Computed values

We ran DFT (PBEsol) on Al3B2P3As2 [R3m] and found that its cell volume per atom is 17.6 A^3/atom.
When ZrIrCu [Cmcm] is calculated with HSEsol+SOC, the cell volume per atom is 16.0 A^3/atom.
We ran DFT (r2SCAN) on TiNb2Al9 [Fmmm] and found that its cell volume per atom is 15.7 A^3/atom.
When ordered SrBa0.5Ca0.5MgPAs [Cm] is calculated with PET-OMat-S (machine-learned potential), the cell volume per atom is 28.5 A^3/atom.
When Y2Zn2AsSbO2 [P4mm] is calculated with PET-MAD-S 1.6 (machine-learned potential), the cell volume per atom is 18.4 A^3/atom.
When Cd2AgAlTe4 [I-42m] is calculated with r²SCAN+rVV10, the cell volume per atom is 32.4 A^3/atom.
When RbScGeBr6 [P312] is calculated with MS0, the cell volume per atom is 36.7 A^3/atom.
When LaCo4Al [Cmmm] is calculated with SevenNet-l3i5 (machine-learned potential), the cell volume per atom is 14.8 A^3/atom.
When NaAg4Cl5 [I4/mmm] (+1.5% [001] uniaxial strain) is calculated with PET-MAD-S 1.6+D3(BJ) (machine-learned potential), the cell volume per atom is 21.2 A^3/atom.
When CaMgS2O8 [R-3] is calculated with DFT (LDA), the cell volume per atom is 10.4 A^3/atom.
When MoGe [Cmcm] is calculated with DFT (PBEsol), the cell volume per atom is 15.2 A^3/atom.
When zinc silicon phosphide [P-4m2] is calculated with LAK, the cell volume per atom is 19.4 A^3/atom.
When tetragonal thallium indium ditelluride (6 GPa) is calculated with DFT (PBEsol), the cell volume per atom is 27.0 A^3/atom. When TlInTe2 (I4/mcm) at ambient pressure is measured, the volume is 32.28 Å³/atom (diffraction).
We ran r²SCAN+rVV10 on CdIn2SiP4 [I-42m] and found that its cell volume per atom is 23.2 A^3/atom.
We ran PET-MAD-S 1.6 (machine-learned potential) on ordered Cd0.2Zn0.8Se0.2Te0.8 [R3m] (biaxially strained by -1.2% in the (10-10) plane) and found that its cell volume per atom is 28.2 A^3/atom.
When ordered Ga0.2In0.8As0.6P0.4 [R3m] (3 GPa) is calculated with PET-OMat-S (machine-learned potential), the cell volume per atom is 25.9 A^3/atom.
When stannite Ag2ZnSiS4 is calculated with optPBE-vdW, the cell volume per atom is 21.5 A^3/atom.
When Nb2WB6 [R-3m] is calculated with rSCAN, the cell volume per atom is 9.1 A^3/atom.
We ran DFT (PBEsol) on ErSeF [P4/nmm] and found that its cell volume per atom is 17.1 A^3/atom. When ErSeF (Pnma) is measured, the volume is 21.06 Å³/atom (diffraction).
When MgLa2VO6 [R-3] is calculated with PET-OMat-S (machine-learned potential), the cell volume per atom is 12.3 A^3/atom.
When palladium silicide [I4/mmm] is calculated with MACE-MPA-0 (machine-learned potential) (remark: doubtful), the cell volume per atom is 15.7 A^3/atom. Experiment gives Pd2Si (P-62m) a volume of 13.94 Å³/atom (diffraction).
We ran DFT (LDA) on K2NaInI4 [P2/m] and found that its cell volume per atom is 37.7 A^3/atom.
We ran MACE-MPA-0 (machine-learned potential) on Ta3Mo2WB6 [C2] and found that its cell volume per atom is 10.9 A^3/atom.
When InNi2Sn [P4/mmm] is calculated with r²SCAN+rVV10, the cell volume per atom is 15.1 A^3/atom.